| Compound | Symmetry | System | Method | Remark | Result | observed |
|---|---|---|---|---|---|---|
| AlPt<sub>2</sub>Mn | Cmmm | +3% biaxial strain in the (010) plane | DFT (PBEsol) | not the ground state | longest Pt–X distance (X = first-shell neighbor) 2.928 Å; relative change in the (010) interplanar spacing -3.756 % | - |
| NiPd<sub>2</sub>Mn | P4/mmm | - | r2SCAN+rVV10 | not the ground state | net magnetization 1.41 μ_B/atom | - |
| WTa<sub>8</sub> | I4/mmm | - | r2SCAN meta-GGA | - | lattice parameter a 9.892 Å; length of lattice vector c 3.281 Å; ρ 16.88 g cm⁻³; mean nearest-neighbour distance 2.822 Å | - |
| Zn<sub>2</sub>Hg<sub>3</sub>Te<sub>5</sub> | Cm | - | EV93 | - | theoretical direct band gap 0.313 eV | - |
| Zn<sub>4</sub>CuLi<sub>3</sub>Pd<sub>4</sub>Ba<sub>4</sub> | R3m | - | PET-OMat-S (machine-learned potential) | - | bulk elastic modulus 36 GPa | - |
| Al<sub>2</sub>In<sub>3</sub>As<sub>2</sub>Sb<sub>3</sub> | R3m | - | DFT (PBEsol) | - | mean atomic volume 29.9 Å³/atom | - |
| HgPbSn<sub>4</sub>Se<sub>6</sub> | C2/m | - | DFT (PBEsol) | - | mean atomic volume 26.1 Å³/atom | - |
| Sn<sub>2</sub>LiNaCl<sub>6</sub> | R3 | - | vdW-DF2 | - | m<sub>e</sub>* 1.40 m_e | - |
| VTiZrN<sub>3</sub> | P3m1 | -4.5% biaxial strain in the (11-20) plane, other dimensions held | SCAN+rVV10 | - | mean density of states in a window of roughly ±0.2 eV centred on E<sub>F</sub> 0.458 states/eV per atom | - |
| SnCr<sub>3</sub> | Pm-3n | - | MACE-MPA-0 (machine-learned potential) | without LO-TO splitting | maximum zone-center phonon frequency (no LO-TO splitting) 224 1/cm | - |
| CoLaGe | P4/nmm | -0.75% biaxial strain in the (001) plane | DFT (PBEsol) | doubtful | elastic strain energy 1.204 meV/atom | - |
| AuCu3-type YSn3 | Pm-3m | - | DFT (PBEsol) | doubtful | mean density of states in a window of roughly ±0.2 eV centred on E<sub>F</sub> 0.485 states/eV per atom; mean Fermi speed 7.195 10⁵ m/s | - |
| gallium(III) selenide (Ga<sub>2</sub>Se<sub>3</sub>) | Pnma | on the lattice of Sb2Se3 | DFT-LDA | - | theoretical band-gap energy 0.43 eV | unstrained Ga2Se3 (β, Cc): band gap 2.04 eV (77 K, indirect, electroabsorption) |
| CaBi2HfO6 | P-6m2 | - | r2SCAN meta-GGA | doubtful: two programs disagree under PBEsol | harmonic average of the effective mass of holes over crystal directions 1.780 m_e | - |
| SiHBr<sub>3</sub> | P6<sub>3</sub> | at 2 GPa | HSE06+BSE | - | E<sub>b</sub> (lowest direct exciton) 1.336 eV; lowest bright exciton energy 4.787 eV; refractive index n at 589 nm with electron-hole interaction 1.960 | - |
| Mg<sub>3</sub>Ir<sub>4</sub>Si | I4/mmm | - | PET-MAD-S 1.6 (machine-learned potential) | - | bulk elastic modulus 175 GPa | - |
| A15 AuV<sub>3</sub> | - | -0.75% biaxial strain in the (111) plane | r2SCAN meta-GGA | - | lattice parameter a 4.835 Å; ρ 10.28 g cm⁻³; mean nearest-neighbour distance 2.488 Å; shortest V nearest-neighbour distance 2.418 Å; longest V–X distance (X = first-shell neighbor) 2.994 Å; relative change in the (111) interplanar spacing 0.911 % | unstrained AuV3 (A15, Pm-3n): a = 4.883 Å |
| helium (He) | Im-3m | at 2 GPa | r2SCAN meta-GGA | - | m<sub>e</sub>* 1.00 m_e | - |
| VPSiO | Pmc21 | - | DFT (PBEsol) | not the ground state | mean atomic volume 13.5 Å³/atom | - |
| Hg4SSe2Te | I-42m | - | PET-OMAD-S (machine-learned potential) | - | enthalpy of formation -0.17 eV per atom | - |
| neptunium diselenide (NpSe<sub>2</sub>) | P4/nmm | - | DFT-LDA | - | mean density of states in a window of roughly ±0.2 eV centred on E<sub>F</sub> 2.361 states/eV per atom; spin polarization near the Fermi level 91.08 %; largest local spin magnetic moment μ<sub>spin</sub> 3.510 Bohr magnetons | - |
| GaScN<sub>2</sub> | P3m1 | at 1.5 GPa | HSE06 hybrid DFT | - | theoretical direct band gap 3.425 eV | - |
| Ni<sub>2</sub>PtCo<sub>3</sub> | P2/m | +1.5% uniaxial strain along [010] | PET-OMat-S (machine-learned potential) | - | elastic strain energy 2.343 meV/atom; uniaxial stress (+ tensile, − compressive) 4.079 GPa | - |
| Pt2ZnAl2 | P-3m1 | at 8 GPa | rVV10 | - | mean atomic volume 16.0 Å³/atom | - |
| Pd<sub>2</sub>FeSe<sub>2</sub> | Ibam | -2.4% uniaxial strain along [010] | DFT (PBEsol) | - | lattice parameter a 5.916 Å; lattice parameter b 10.18 Å; length of lattice vector c 5.036 Å; ρ 9.343 g cm⁻³; mean nearest-neighbour distance 2.364 Å; shortest Fe nearest-neighbour distance 2.283 Å | Pd2FeSe2 (Ibam): a = 5.96, b = 10.576, c = 5.078 Å (single crystal, 295 K, single-crystal X-ray diffraction, on the paper's own axes) |
| Ni<sub>4</sub>Pt<sub>4</sub>Mn<sub>3</sub> | Immm | -2.25% biaxial strain in the (001) plane | DFT (PBEsol) | not the ground state; doubtful: the cells may be in different spin or electronic states, so their differences needn't come from the stated change | spin polarization near the Fermi level 29.80 % | - |
| Al<sub>2</sub>In<sub>3</sub>As<sub>5</sub> | R-3m | - | r2SCAN+D3(BJ) | - | theoretical band-gap energy 0.00 eV | - |
| Y<sub>4</sub>AsP<sub>2</sub>Sb | Imma | Imma order with 62% unlike pairs | r2SCAN meta-GGA | - | ρ 5.063 g cm⁻³; mean nearest-neighbour distance 2.918 Å; lattice parameter a 8.289 Å; lattice parameter b 11.72 Å; length of lattice vector c 8.293 Å | - |
| SiSn | P63mc | +2% biaxial strain in the (0001) plane | WC | - | theoretical band-gap energy 0.00 eV | - |
| Co<sub>5</sub>Sc<sub>4</sub>Mg | P4/mmm | - | r2SCAN meta-GGA | - | ρ 5.663 g cm⁻³; mean nearest-neighbour distance 2.655 Å; lattice parameter a 3.090 Å; length of lattice vector c 15.32 Å; mean distance between the scandium site and the 8 closest atoms 2.674 Å | - |
| zirconium digermanide (ZrGe<sub>2</sub>) | P6/mmm | - | DFT-LDA | - | mean density of states in a window of roughly ±0.2 eV centred on E<sub>F</sub> 0.551 states/eV per atom; mean Fermi speed 6.474 10⁵ m/s | - |
| SnTa<sub>2</sub>MoSe<sub>8</sub> | P2/m | - | HSE06 hybrid DFT | - | theoretical band-gap energy 0.00 eV | - |